Computed values

| crystal | symmetry | system | functional | remark | result | observed |
|---|---|---|---|---|---|---|
| rock salt titanium carbide | - | Ta replacing Ti (Ta_Ti), 1 in 16 | DFT-PBE | - | electronic density of states near the Fermi level (within about 0.4 eV) 0.174 states/eV per atom | - |
| Sn4GeSi3 | R3m | under +1% of biaxial strain in the (0001) plane | DFT-PBEsol | - | electronic density of states near the Fermi level (within about 0.4 eV) 0.193 states/eV per atom | - |
| LaFe4Sb12 | Im-3 | - | PW91 | doubtful | electronic density of states near the Fermi level (within about 0.4 eV) 0.353 states/eV per atom; spin polarisation near the Fermi level -33.07 % | - |
| alpha-TiCl3 | R-3 | Sn substituting for Ti, 12.5% Sn | r2SCAN+D3(BJ) | - | electronic density of states near the Fermi level (within about 0.4 eV) 0.323 states/eV per atom; spin polarisation near the Fermi level 99.51 %; net spin magnetization integrated over the cell 6 μ_B; maximum spin magnetic moment on a single atom 0.860 μ_B | - |
| Ni3Al (trinickel aluminide) | Fm-3m | - | DFT-r2SCAN | - | electronic density of states near the Fermi level (within about 0.4 eV) 0.836 states/eV per atom | - |
| HfMoN2 | P-6 | - | DFT-PBE | - | electronic density of states near the Fermi level (within about 0.4 eV) 0.207 states/eV per atom | - |
| HfTi2WSi8 | Pm | neutral missing Si atom (v_Si) (site 3 of 8), 24-atom cell | DFT-PBEsol | - | electronic density of states near the Fermi level (within about 0.4 eV) 0.307 states/eV per atom | - |
| Mo6IrPt | Pm-3 | Ag replacing Pt (Ag_Pt), 1 in 4 | DFT-PBE | doubtful: the average over energy may be far from the value at the Fermi level itself, and can even change the other way | electronic density of states near the Fermi level (within about 0.4 eV) 1.074 states/eV per atom | - |
| ordered PdSi0.25Ge0.75 | P21/m | - | DFT-r2SCAN | - | electronic density of states near the Fermi level (within about 0.4 eV) 0.267 states/eV per atom | - |
| Co3Ni5Ge5Si3 | Pm | - | DFT-PBEsol | - | electronic density of states near the Fermi level (within about 0.4 eV) 0.384 states/eV per atom | - |
| Sc6MgCdC2 | Fm-3m | In replacing Mg (In_Mg), 1 in 4 | DFT-PBEsol | doubtful | electronic density of states near the Fermi level (within about 0.4 eV) 0.882 states/eV per atom | - |
| CoNiSi4 | C2/m | - | DFT-r2SCAN | - | electronic density of states near the Fermi level (within about 0.4 eV) 0.185 states/eV per atom | - |
| CuZnO2 | P3m1 | Ga substituting for Zn, 25% Ga | rSCAN | - | electronic density of states near the Fermi level (within about 0.4 eV) 0.532 states/eV per atom | - |
| BaSr2Ca3Hg4 | Pm | - | DFT-PBE | - | electronic density of states near the Fermi level (within about 0.4 eV) 0.891 states/eV per atom | - |
| Zn3Al5 | P2/m | Mg replacing Zn (Mg_Zn) (next to 9 Al and 3 Zn), 8.33% Mg | AM05 | - | electronic density of states near the Fermi level (within about 0.4 eV) 0.326 states/eV per atom | - |
| FeNiAs4 | R-3m | - | DFT-PBE | - | electronic density of states near the Fermi level (within about 0.4 eV) 0.578 states/eV per atom | - |
| InGaNAs | R3m | neutral missing N atom (v_N), under -1% of biaxial strain in the (0001) plane (on the ordered crystal's own axes), 28-atom cell | DFT-PBE | - | electronic density of states near the Fermi level (within about 0.4 eV) 0.203 states/eV per atom | - |
| Nb3VSe4Te4 | P3m1 | I substituting for Te (site 3 of 4), 25% I | LDA (VWN) | - | electronic density of states near the Fermi level (within about 0.4 eV) 0.631 states/eV per atom; spin polarisation near the Fermi level -1.66 %; net spin magnetization integrated over the cell 0.271 μ_B; maximum spin magnetic moment on a single atom 0.250 μ_B | - |
| cubic Laves phase LuFe2 | - | - | DFT-PBE | - | electronic density of states near the Fermi level (within about 0.4 eV) 0.938 states/eV per atom; spin polarisation near the Fermi level -9.77 %; maximum spin magnetic moment on a single atom 1.804 μ_B | ordered moment 1.69 μB (polycrystal, for Fe, 4.2 K, 57Fe spin-echo NMR) |
| Ti2CSn MAX phase | P63/mmc | neutral Ti self-interstitial (Ti_i), 32-atom cell | r2SCAN+rVV10 | - | electronic density of states near the Fermi level (within about 0.4 eV) 0.503 states/eV per atom | - |
| ordered Ge0.125Si0.875 | R3 | Al replacing Ge (Al_Ge), 1 in 4 | DFT (LDA) | - | electronic density of states near the Fermi level (within about 0.4 eV) 0.141 states/eV per atom | - |
| HfZr3Nb2C3N3 | Pm | - | DFT-PBE | - | electronic density of states near the Fermi level (within about 0.4 eV) 0.278 states/eV per atom; formation energy referenced to the Pm phases of Hf4Nb2C3N3 and Zr4Nb2C3N3 2.529 meV atom⁻¹ | - |
| Li2CaAg3 | P-3m1 | - | PBE+D3(BJ) | - | electronic density of states near the Fermi level (within about 0.4 eV) 0.378 states/eV per atom | - |
| Y2AlSi2 | C2/m | Ga replacing Si (Ga_Si), 1 in 14 | DFT-r2SCAN | - | electronic density of states near the Fermi level (within about 0.4 eV) 0.422 states/eV per atom | - |
| ZrTaC2 | R-3m | B replacing C (B_C), 1 in 14 | RPBE | - | electronic density of states near the Fermi level (within about 0.4 eV) 0.275 states/eV per atom | - |
| delafossite PdCoO2 | R-3m | N substituting for O, 7.14% N | DFT-PBE | doubtful | electronic density of states near the Fermi level (within about 0.4 eV) 0.432 states/eV per atom | - |
| ordered Ta0.5Nb0.5N | Pmm2 | C replacing N (C_N) (next to 2 Nb and 4 Ta), 1 in 16 | DFT-PBE | doubtful | electronic density of states near the Fermi level (within about 0.4 eV) 0.170 states/eV per atom | - |
| MnFePdNi3Pt2 | Amm2 | - | DFT-PBE | - | electronic density of states near the Fermi level (within about 0.4 eV) 0.818 states/eV per atom; spin polarisation near the Fermi level -24.83 %; maximum spin magnetic moment on a single atom 3.608 μ_B | - |
| TiCrC2 | R-3m | neutral Ti on the Cr site (Ti_Cr), 28-atom cell | WC | - | electronic density of states near the Fermi level (within about 0.4 eV) 0.519 states/eV per atom | - |
| Hf2Ti2CN | Pm | vanadium replacing Hf (next to 2 C and 1 N), 25% V | TPSS | - | electronic density of states near the Fermi level (within about 0.4 eV) 0.526 states/eV per atom | - |
| SnGe3 | P3m1 | neutral Sn-on-Ge antisite (site 5 of 6), 32-atom cell | DFT-r2SCAN | doubtful | electronic density of states near the Fermi level (within about 0.4 eV) 0.115 states/eV per atom | - |
| TiNbAlC | P-3m1 | Zn replacing Al (Zn_Al), 25% Zn | DFT (LDA) | - | electronic density of states near the Fermi level (within about 0.4 eV) 0.410 states/eV per atom | - |